Calculated properties

Li2BiNbO6 [R-3], Zr substituting for Nb, 1 in 4 | PBE | total spin magnetic moment of the cell: 0.988 Bohr magnetons | largest local spin magnetic moment μ_spin: 0.061 Bohr magnetons
rhombohedral GaIn2N5Sc2 [R3m], O substituting for N (O(N)) (next to 3 In and 3 Sc), 1/20 substitution | PBEsol | cell parameter a: 3.182 Å | lattice constant c: 38.85 Å | average bond length at the dopant site (6 nearest neighbors): 2.305 Å | volumetric strain based on volume per atom: 0.028 %
orthorhombic GeHfSiZr [Pmn21] | LDA | average DOS within approximately ±0.4 eV of the Fermi level: 0.286 states/eV per atom
C15 Mo2Zr [Fd-3m], Hf substituting for Zr (Hf(Zr)), 1/8 substitution | LDA (remark: doubtful: it includes the strain energy of another functional's geometry) | energy of substitution: -0.07 eV
(11-20)-oriented rhombohedral AuPt surface [R-3m], slab thickness = 4.2 Å | PBEsol | surface energy: 1.89 J m⁻²
orthorhombic CN5Zr6 [Cmmm] | MACE-MPA-0 (machine-learned potential) | ΔHf: -1.64 eV per atom
(010)-oriented monoclinic B2InN4Y surface [Cm], slab thickness = 5.8 Å | PBE | VBM depth below vacuum: 4.35 eV
monoclinic MoSe2Te2Zr [Pm], neutral Mo vacancy (V(Mo)), 24-atom supercell, elemental reference states | r2SCAN+rVV10 | formation energy E_f: 3.32 eV
monoclinic O6Se2Ti [P21/c], Sb substituting for Ti (Sb(Ti)), 1/4 substitution | PBE | calculated largest spacing between adjacent energy levels near the Fermi level: 1.659 eV | calculated energy separation between the highest filled and lowest empty states: 0.118 eV
(100)-oriented matlockite-type praseodymium oxychloride surface, slab thickness = 4.0 Å | rSCAN | magnetic moment per atom: 0.67 μB per atom
Ir2Pb2O7 [Fd-3m] | PBEsol | calculated energy separation between the highest filled and lowest empty states: 0.178 eV
monoclinic MoSe4W [Pm], isolated sheet, number of layers: 2 | r2SCAN+rVV10 (remark: doubtful) | VBM depth below vacuum: 5.24 eV
MgO [Fm-3m] | GLLB-SC | calculated largest spacing between adjacent energy levels near the Fermi level: 8.400 eV | calculated energy separation between the highest filled and lowest empty states: 8.400 eV [measured: band gap = 7.8 eV]
wurtzite AlAs [P63mc], (11-20) surface, 10.0 Å film | r2SCAN (remark: doubtful: it includes the strain energy of another functional's geometry) | surface energy: 0.79 J m⁻²
SnSiO4 [P-421m], (001) surface, 11.9 Å film | vdW-DF-cx | VBM depth below vacuum: 5.31 eV
rhombohedral AlN4Sc3 [R-3m] | HSEsol | calculated VBM–CBM gap: 1.16 eV